DFT results

1. AuAg (010) in Pmmn, No. 59, 12.1 Å slab: revPBE near-Fermi-level density of states (DOS, window half-width ≈ 0.2 eV) 0.317 states/eV per atom
2. Th2Co3Au in P-6m2: PBEsol magnetic moment per atom 0.12 μB/atom
3. BeGePAs in R3m: r2SCAN near-Fermi-level density of states (DOS, window half-width ≈ 0.4 eV) 0.066 states/eV per atom
4. ordered AlP$_{0.4}$As$_{0.6}$ (100) in I$\bar{4}$m2, No. 119, 5.9 Å slab: r2SCAN+D4 VBM depth below vacuum 5.66 eV
5. dhcp aluminum: r2SCAN near-Fermi-level density of states (DOS, window half-width ≈ 0.2 eV) 0.361 states/eV per atom, average Fermi velocity 13.54 10⁵ m/s
6. ordered InP$_{0.8}$Sb$_{0.2}$ (11$\bar{2}$0) in R3m, No. 160, 6.4 Å slab: PBEsol surface energy per unit area 0.61 J m⁻²
7. SrCuSb in P6$_{3}$/mmc, No. 194: PBE (remark: doubtful) near-Fermi-level density of states (DOS, window half-width ≈ 0.4 eV) 0.124 states/eV per atom
8. rhombohedral tungsten disulfide, two-dimensional structure, 1-layer slab: HSE06@PBE VBM depth below vacuum 5.90 eV; vs lab value: WS2 (R3m): ionisation energy 5.74 eV (film, 1 layer)
9. Ba$_{4}$HfTiZr$_{2}$O$_{12}$ in I4/mmm, No. 139: r2SCAN V/N 14.2 Å³ per atom
10. Ti$_{3}$NbCN$_{3}$ (010) in Cm, No. 8, 4.5 Å slab: WC near-Fermi-level density of states (DOS, window half-width ≈ 0.2 eV) 0.469 states/eV per atom
11. In$_{3}$SbP$_{2}$ in I$\bar{4}$m2, No. 119: PBE+D3(BJ) (remark: doubtful: the cell and its end members may not have kept one structure) mixing energy relative to InSb and InP in the F$\bar{4}$3m structure 42.72 meV atom⁻¹
12. ordered Hf$_{0.5}$Zr$_{0.5}$O$_{2}$ (100) in Pmmn, No. 59, 5.4 Å slab: PBEsol surface energy per unit area 1.83 J m⁻²